- Ni6GeSi (P4/mmm), under biaxial strain of -1.2% in the (001) plane: PBEsol unit-cell edge length a 3.452 Å, length of lattice vector c 7.077 Å, theoretical density 8.918 g cm⁻³, average nearest-neighbor distance ⟨d_NN⟩ 2.440 Å, shortest center-to-vertex distance in the Ge coordination polyhedron 2.441 Å, longest Ge bond length in the first coordination shell 2.503 Å
- RbLiMnO2 (C2/m): PBE+U unit-cell edge length a 11.27 Å, b-axis lattice constant 3.500 Å, length of lattice vector c 8.685 Å, lattice angle β of the conventional cell 118.2 degrees
- Pt4Ni4GeSi7 (Pm): PBE unit-cell edge length a 7.989 Å, b-axis lattice constant 3.517 Å, length of lattice vector c 8.022 Å, theoretical density 9.507 g cm⁻³, average nearest-neighbor distance ⟨d_NN⟩ 2.353 Å, lattice angle β of the conventional cell 95.49 degrees
- GeSiO4 (P63), +1.5% uniaxial strain along [0001]: PBEsol unit-cell edge length a 5.047 Å, length of lattice vector c 9.040 Å, theoretical density 2.743 g cm⁻³, average nearest-neighbor distance ⟨d_NN⟩ 1.643 Å, shortest center-to-vertex distance in the Ge coordination polyhedron 1.734 Å, longest Ge bond length in the first coordination shell 1.742 Å
- AlBiO3 (R-3), under biaxial strain of +1.2% in the (0001) plane: PBE+D3(BJ) unit-cell edge length a 5.095 Å, length of lattice vector c 18.61 Å, theoretical density 6.760 g cm⁻³, average nearest-neighbor distance ⟨d_NN⟩ 1.959 Å, shortest center-to-vertex distance in the Bi coordination polyhedron 2.113 Å, longest Bi bond length in the first coordination shell 2.113 Å; vs experiment: unstrained AlBiO3 (perovskite, R3c): density 8.201 g/cm³ (from unit-cell volume)
- Al3AsSb2 (P3m1): PBE unit-cell edge length a 4.294 Å, length of lattice vector c 10.51 Å, theoretical density 3.953 g cm⁻³, average nearest-neighbor distance ⟨d_NN⟩ 2.589 Å, shortest center-to-vertex distance in the Sb coordination polyhedron 2.656 Å, longest Sb bond length in the first coordination shell 2.692 Å
- GeSi2O6 (C222), -0.8% [100] uniaxial strain: PBE unit-cell edge length a 5.126 Å, b-axis lattice constant 9.115 Å, length of lattice vector c 5.723 Å, theoretical density 2.792 g cm⁻³, average nearest-neighbor distance ⟨d_NN⟩ 1.636 Å, shortest center-to-vertex distance in the Si coordination polyhedron 1.619 Å
- Ga3ScO6 (Cm), at 4 GPa: PBE unit-cell edge length a 11.19 Å, b-axis lattice constant 3.069 Å, length of lattice vector c 6.493 Å, theoretical density 5.415 g cm⁻³, average nearest-neighbor distance ⟨d_NN⟩ 1.932 Å, average distance from the Sc site to its 4 nearest neighbors 2.015 Å
- HfNiGe2Si2 (F222), at a pressure of 4.5 GPa: PBE unit-cell edge length a 4.945 Å, b-axis lattice constant 8.079 Å, length of lattice vector c 9.101 Å, theoretical density 8.013 g cm⁻³, average nearest-neighbor distance ⟨d_NN⟩ 2.659 Å, shortest center-to-vertex distance in the Ge coordination polyhedron 2.670 Å
- h-BN-type MgO: PBE unit-cell edge length a 3.517 Å, length of lattice vector c 4.230 Å, theoretical density 2.954 g cm⁻³, average nearest-neighbor distance ⟨d_NN⟩ 2.031 Å, shortest center-to-vertex distance in the Mg coordination polyhedron 2.031 Å, longest Mg bond length in the first coordination shell 2.115 Å; vs experiment: MgO (periclase, Fm-3m): density 3.6 g/cm³ (298 K)
- KMo3S3 (P63/m), under biaxial strain of -1.5% in the (0001) plane: PBEsol unit-cell edge length a 8.597 Å, length of lattice vector c 4.401 Å, theoretical density 4.989 g cm⁻³, average nearest-neighbor distance ⟨d_NN⟩ 2.576 Å, shortest center-to-vertex distance in the S coordination polyhedron 2.455 Å, longest S bond length in the first coordination shell 2.563 Å; vs experiment: unstrained KMo3S3 (P63/m): a = 8.76, c = 4.42 Å
- SiBr4 (P21/c), +1.5% uniaxial strain along [001]: r2SCAN+D3(BJ) unit-cell edge length a 10.07 Å, b-axis lattice constant 6.646 Å, length of lattice vector c 10.32 Å, theoretical density 3.427 g cm⁻³, average nearest-neighbor distance ⟨d_NN⟩ 2.194 Å, shortest center-to-vertex distance in the Si coordination polyhedron 2.193 Å; vs experiment: SiBr4 (P21/c): a = 10.285, b = 6.763, c = 10.377 Å (single crystal, 271 K, single-crystal X-ray diffraction, on the paper's own axes); unstrained SiBr4 (cubic, Pa-3): density 3.292 g/cm³ (194 K)
- LiCr2Te2O10 (C2/m): PBE+U unit-cell edge length a 9.477 Å, b-axis lattice constant 6.051 Å, length of lattice vector c 8.657 Å, lattice angle β of the conventional cell 118.2 degrees
- Ba4Ta2O9 (P63/m): PBEsol unit-cell edge length a 6.047 Å, length of lattice vector c 16.45 Å, theoretical density 6.727 g cm⁻³, average nearest-neighbor distance ⟨d_NN⟩ 2.144 Å, shortest center-to-vertex distance in the Ba coordination polyhedron 2.609 Å, longest Ba bond length in the first coordination shell 3.346 Å; vs experiment: a = 6.189, c = 16.128 Å (diffraction)
- ZrNbRu2Si2 (Pm), at 2 GPa: r2SCAN unit-cell edge length a 6.535 Å, b-axis lattice constant 3.741 Å, length of lattice vector c 11.15 Å, theoretical density 8.082 g cm⁻³, average nearest-neighbor distance ⟨d_NN⟩ 2.532 Å, shortest center-to-vertex distance in the Nb coordination polyhedron 2.655 Å
- In3Ga2P2As3 (R3m): PBE unit-cell edge length a 4.185 Å, length of lattice vector c 51.46 Å, theoretical density 4.917 g cm⁻³, average nearest-neighbor distance ⟨d_NN⟩ 2.518 Å
- SrNiMn3O8 (R-3m): PBE+U unit-cell edge length a 5.861 Å, length of lattice vector c 18.11 Å
- GaY3N4 (P3m1): PBE unit-cell edge length a 3.764 Å, length of lattice vector c 10.83 Å, theoretical density 4.902 g cm⁻³, average nearest-neighbor distance ⟨d_NN⟩ 2.162 Å
- LiCoV3O8 (C2/m): PBE+U unit-cell edge length a 10.28 Å, b-axis lattice constant 5.908 Å, length of lattice vector c 5.986 Å, lattice angle β of the conventional cell 122.1 degrees
- MnFeCo3Ni3 (P4mm), under biaxial strain of +0.75% in the (001) plane: PBEsol unit-cell edge length a 3.509 Å, length of lattice vector c 6.902 Å, theoretical density 9.057 g cm⁻³, average nearest-neighbor distance ⟨d_NN⟩ 2.445 Å, shortest center-to-vertex distance in the Co coordination polyhedron 2.424 Å, longest Co bond length in the first coordination shell 2.482 Å
- AgC6 (P6/mmm): PBEsol unit-cell edge length a 4.250 Å, length of lattice vector c 5.984 Å, theoretical density 3.192 g cm⁻³, average nearest-neighbor distance ⟨d_NN⟩ 1.686 Å
- ice VIII (H2O): PBE+D3(BJ) unit-cell edge length a 4.700 Å, length of lattice vector c 6.768 Å, theoretical density 1.601 g cm⁻³, average nearest-neighbor distance ⟨d_NN⟩ 0.991 Å; vs experiment: a = 4.678, c = 6.803 Å (diffraction), density 1.5 g/cm³ (ice VIII, 98 K, quenched, metastable at 1 atm, X-ray diffraction)
- TaPtS4 (P2/m), at 3 GPa: PBE+D3(BJ) unit-cell edge length a 5.259 Å, b-axis lattice constant 3.464 Å, length of lattice vector c 5.911 Å, theoretical density 7.777 g cm⁻³, average nearest-neighbor distance ⟨d_NN⟩ 2.419 Å, shortest center-to-vertex distance in the Ta coordination polyhedron 2.423 Å
- IrCu7 (P4/mmm), -0.75% [110] uniaxial strain: PBEsol unit-cell edge length a 3.614 Å, length of lattice vector c 7.237 Å, theoretical density 11.19 g cm⁻³, average nearest-neighbor distance ⟨d_NN⟩ 2.530 Å, shortest center-to-vertex distance in the Ir coordination polyhedron 2.547 Å, longest Ir bond length in the first coordination shell 2.590 Å
- HfZrTi2O8 (Pm), +2% uniaxial strain along [001]: PBEsol unit-cell edge length a 6.151 Å, b-axis lattice constant 3.870 Å, length of lattice vector c 9.443 Å, theoretical density 3.645 g cm⁻³, average nearest-neighbor distance ⟨d_NN⟩ 1.886 Å, shortest center-to-vertex distance in the Zr coordination polyhedron 1.963 Å
- RbLaIrO4 (I4mm): PBE unit-cell edge length a 3.982 Å, length of lattice vector c 12.83 Å, theoretical density 7.846 g cm⁻³, average nearest-neighbor distance ⟨d_NN⟩ 2.154 Å, shortest center-to-vertex distance in the Rb coordination polyhedron 2.578 Å, longest Rb bond length in the first coordination shell 2.891 Å
- HfZrS4 (C2/m), under biaxial strain of +0.5% in the (100) plane: PBE+D3(BJ) unit-cell edge length a 13.06 Å, b-axis lattice constant 3.635 Å, length of lattice vector c 6.293 Å, theoretical density 5.046 g cm⁻³, average nearest-neighbor distance ⟨d_NN⟩ 2.542 Å, shortest center-to-vertex distance in the Hf coordination polyhedron 2.538 Å
- Al4TeSeS2 (P3m1), under biaxial strain of +1.5% in the (0001) plane: PBE+D3(BJ) unit-cell edge length a 3.780 Å, length of lattice vector c 15.99 Å, theoretical density 3.176 g cm⁻³, average nearest-neighbor distance ⟨d_NN⟩ 2.453 Å, shortest center-to-vertex distance in the Al coordination polyhedron 2.379 Å, longest Al bond length in the first coordination shell 2.606 Å
- Na3LiMn2O6 (P-31m): PBE+U unit-cell edge length a 5.102 Å, length of lattice vector c 5.518 Å
- TiTa (Cmmm), -1.6% [100] uniaxial strain: PBEsol unit-cell edge length a 3.177 Å, b-axis lattice constant 4.623 Å, length of lattice vector c 4.627 Å, theoretical density 11.18 g cm⁻³, average nearest-neighbor distance ⟨d_NN⟩ 2.805 Å, shortest center-to-vertex distance in the Ti coordination polyhedron 2.805 Å
- InGaTe2 (I222), +2.25% [100] uniaxial strain: PBE unit-cell edge length a 7.143 Å, b-axis lattice constant 8.319 Å, length of lattice vector c 8.417 Å, theoretical density 5.840 g cm⁻³, average nearest-neighbor distance ⟨d_NN⟩ 2.915 Å, shortest center-to-vertex distance in the Ga coordination polyhedron 2.695 Å
- Tm3CoAl5 (R-3): PBE unit-cell edge length a 8.074 Å, length of lattice vector c 18.45 Å